HSEsol predicts that HfTa [Pm-3m, no. 221] ((001) biaxial strain, ε = -0.75%) has a density of states within about 0.2 eV of the Fermi level of 1.582 states/eV per atom, a mean Fermi velocity of 4.792 10⁵ m/s, an energy relative to the unstrained cell of -2.457 meV/atom and a mean in-plane stress, positive in tension of 0.911 GPa.
DFT-r2SCAN gives La2Ni3ZnSb4 [P-4m2, no. 115] an energy of formation of -0.7 eV per atom.
MACE-MPA-0 (machine-learned potential) predicts that VSiC2 [P3m1, no. 156] (ε_[11-20] = -0.5%, uniaxial) has an energy relative to the unstrained cell of 0.199 meV/atom and a uniaxial stress, positive in tension of -1.148 GPa.
PET-OMAD-S (machine-learned potential) gives Ca2LaNaSe4 [Cmmm] a volume of 26 Å³ per atom.
mBEEF predicts that Ta3Os [Pm-3n, no. 223] (ε_[110] = +1.5%, uniaxial) has a density of states within about 0.2 eV of the Fermi level of 0.564 states/eV per atom, an energy relative to the unstrained cell of 2.907 meV/atom and a uniaxial stress, positive in tension of 3.846 GPa.
DFT (LDA) predicts that MnRuRhGa [R3m, no. 160] (at a pressure of 12 GPa) has a density of states within about 0.4 eV of the Fermi level of 0.648 states/eV per atom and a largest spin moment on one atom of 2.853 μB.
MS-B86bl gives WSnS2Se2 [R3m, no. 160] (at a pressure of 3 GPa) a density of states within about 0.2 eV of the Fermi level of 0.155 states/eV per atom.
MS-PBEl gives AgAl3Bi2Se2 [P-4m2, no. 115] a volume of 29 Å³ per atom.
DFT-PBEsol predicts that Zn4HgO5 [I4/m, no. 87] has a volume of 11 Å³ per atom.
DFT-HSE06 gives LiHfPd2 [Fm-3m] (on the lattice of MgHfPd2) a calculated band gap of 0.0 eV.
MS-B86bl predicts that FeMnSe3 [Cmc21, no. 36] has a density of states within about 0.2 eV of the Fermi level of 0.431 states/eV per atom, a spin polarisation near the Fermi level of -20.78 % and a largest spin moment on one atom of 2.726 μB.
GAM predicts that LuFeSi [P4/nmm, no. 129] has an energy of formation of -0.4 eV per atom.
DFT (LDA) gives CaPbTeO6 [P312, no. 149] (remark: doubtful: it includes the strain energy of another functional's geometry) an energy of formation of -1.8 eV per atom.
DFT (LDA) gives BaCaHgP2 [P1] (P1 order with 50% unlike pairs) (remark: doubtful: it includes the strain energy of another functional's geometry) an energy relative to the Cmc21 order of 100.5 meV/atom.
DFT-r2SCAN predicts that HfTi2Cu4Si4 [Imm2, no. 44] ((010) biaxial strain, ε = +1%) has a volume of 14 Å³ per atom.
DFT-r2SCAN predicts that CdMnTe2 [Cm, no. 8] has a mean electron mass of 0.18 electron masses.
DFT-r2SCAN gives Ba2LuO3F [P4/nmm, no. 129] a mean electron mass of 0.67 electron masses.
r2SCAN+rVV10 gives CaCrO3 [Pm-3m] (remark: not the ground state) a density of states within about 0.2 eV of the Fermi level of 0.726 states/eV per atom, a spin polarisation near the Fermi level of 100 % and a largest spin moment on one atom of 1.743 μB. Experiment gives CaCrO3 (orthorhombic GdFeO3-type perovskite, Pnma) an ordered moment of 1.38 μB (powder, for Cr, 1.8 K, zero-field muon spin rotation).
DFT-r2SCAN gives Hf5ZrZn2O2 [Amm2, no. 38] (at a pressure of 4 GPa) a lattice constant a of 8.696 Å, a lattice constant b of 3.340 Å, a lattice constant c of 10.95 Å, a density of 11.97 g/cm³, a mean distance to the nearest neighbour of 2.343 Å and a shortest distance from Zr to its first shell of neighbours of 2.270 Å.
HISS predicts that ZrRhGa [P-62m] has a density of states within about 0.2 eV of the Fermi level of 0.205 states/eV per atom.
MS1 predicts that Tl4Se5Te [I4/m, no. 87] (remark: doubtful: it includes the strain energy of another functional's geometry) has an energy of formation of -0.2 eV per atom.
DFT-PBEsol predicts that Ca3GeSe4 [P4/mmm] has an energy of formation of -1.6 eV per atom.
DFT-PBEsol predicts that Ga8B4AsPSb10 [Cm, no. 8] has a calculated band gap of 0.0 eV.
SevenNet-0 (machine-learned potential) predicts that Cd4GeSTe4 [I4mm, no. 107] has a volume of 29 Å³ per atom.